Calculated properties

rock-salt SrS in Fm-3m, -0.75% biaxial strain in the (001) plane; HSE06@PBE; theoretical band gap 3.44 eV [lab value: unstrained SrS (rock salt, Fm-3m): band gap = 4.3 eV (indirect)]
BaCu2S2 in I4/mmm, +1% biaxial strain in the (001) plane; AM05; theoretical band gap 0.26 eV [lab value: unstrained BaCu2S2 (α, Pnma): band gap = 2.3 eV]
SrCd2As2 in P-3m1, on the lattice of BaCd2As2; hybrid DFT (HSE06); theoretical band gap 0.77 eV
BeCdZnTe<sub>3</sub> in P3m1, #156; HSE06@PBE; theoretical band gap 2.07 eV
LiBaBi in P63/mmc; DFT (LDA); theoretical band gap 0.37 eV
hexagonal close-packed Lu; revPBE; theoretical band gap 0.00 eV [lab value: band gap = 0 eV (a metal, no gap)]
cubic CdF<sub>2</sub>, biaxially strained by +2.4% in the (001) plane; WC; theoretical band gap 2.78 eV [lab value: unstrained CdF2 (cubic fluorite, Fm-3m): band gap = 8.0 eV]
C in Fd-3m, #227, pressurized to 10 GPa; DFT (LDA); theoretical band gap 4.25 eV [lab value: C (diamond, Fd-3m) at ambient pressure: band gap = 5.6 eV]
CdZnS<sub>2</sub> in P-4m2, #115; HSE06@PBE; theoretical band gap 2.42 eV
beta-Sn, pressurized to 6 GPa; DFT (LDA); theoretical band gap 0.00 eV [lab value: Sn (I41/amd) at ambient pressure: band gap = 0 eV (a metal, no gap)]
Rb<sub>4</sub>I<sub>3</sub>Cl in Pm-3m, #221; DFT (PBEsol); theoretical band gap 3.94 eV
zinc-blende ZnS in F-43m, -1% uniaxial strain along [111]; PBE+D3(BJ); theoretical band gap 2.14 eV [lab value: unstrained ZnS (β, F-43m): band gap = 3.6 eV (0 K)]
defect chalcopyrite HgAl2Se4 in I-4; HSE06@PBE; theoretical band gap 2.40 eV
TaVMoP3 in P-6; DFT (PBE); theoretical band gap 0.00 eV
TaMoN2 in P-6m2, on the lattice of VMoN2; r2SCAN+SOC; theoretical band gap 0.00 eV
CaGe<sub>2</sub> in P-3m1, #164; PBE0; theoretical band gap 0.00 eV
zinc-blende CdTe in F-43m, +3.6% biaxial strain in the (001) plane; HSE06@PBE; theoretical band gap 1.19 eV [lab value: unstrained CdTe (zinc blende, F-43m): band gap = 1.5 eV]
NaNCO in R3m, #160; r2SCAN+SOC; theoretical band gap 4.99 eV
AlAs; GW (G0W0@PBE); theoretical band gap 2.07 eV [lab value: band gap = 2.15 eV (300 K)]
ZnSe; vdW-DF-cx; theoretical band gap 1.33 eV [lab value: band gap = 2.7 eV (p-type)]
GeS<sub>2</sub> in I-42d, #122, lattice fixed to that of GeSe<sub>2</sub>; DFT (PBE); theoretical band gap 2.07 eV [lab value: unstrained GeS2 (phase not stated): band gap = 3.4 eV]
BeO in P4<sub>2</sub>/mnm, #136, +1.5% shear deformation between [100] and [001]; hybrid DFT (HSE06); theoretical band gap 9.10 eV [lab value: unstrained BeO (wurtzite, P63mc): band gap = 10.6 eV]
CaC2-type LuC<sub>2</sub> in I4/mmm, #139; vdW-DF-cx; theoretical band gap 0.00 eV [lab value: band gap = 0 eV (a metal, no gap)]
ZrSiC<sub>2</sub> in R3m, #160; DFT (r2SCAN); theoretical band gap 1.25 eV